Al2SiS (space group #122)
functional: HSE06
calculated band gap: 1.75 eV

PbGeSi4 (space group #8)
functional: r²SCAN
density: 4.672 g/cm³
mean distance to the nearest neighbour: 2.405 Å
lattice constant a: 13.35 Å
lattice constant b: 4.025 Å
lattice constant c: 5.737 Å
β of the conventional cell: 115.3 °

alumina (Al2O3) (space group #148)
functional: PBEsol
remark: without LO-TO splitting
highest zone-center phonon: 728 cm-1
experimental value: Al2O3 (corundum, R-3c): highest zone-centre phonon = 751 cm⁻¹ (ceramic, Raman backscattering)

Ta2Mn (space group #139)
functional: PET-OMat-S (machine-learned potential)
formation energy: -0.18 eV/atom

niobium diselenide (NbSe2) (space group #12)
functional: rev-vdW-DF2
volume: 22.1 Å³/atom
experimental value: NbSe2 (P-6m2): volume = 22.24 Å³/atom (diffraction)

Li3H3As2 (space group #6)
functional: r²SCAN
calculated band gap: 2.12 eV

TiAs2S6 (space group #146)
functional: r2SCAN+D3(BJ)
remark: without LO-TO splitting
highest zone-center phonon: 413 cm-1

Al4La (space group #139), in the Mg4La lattice
functional: PBEsol
remark: doubtful
Drude plasma energy (in the basal plane): 5.024 eV
Drude plasma energy (along c): 5.766 eV

SrLaZnNbO6 (space group #1)
functional: PBEsol
bulk modulus: 151 GPa

CsRbCaBrI3 (space group Imm2)
functional: HSE06
calculated band gap: 4.84 eV

In2AlP2As (space group #156)
functional: HSE06
calculated band gap: 1.80 eV

HgGaSTe (space group P-3m1)
functional: LDA
formation energy: -0.31 eV/atom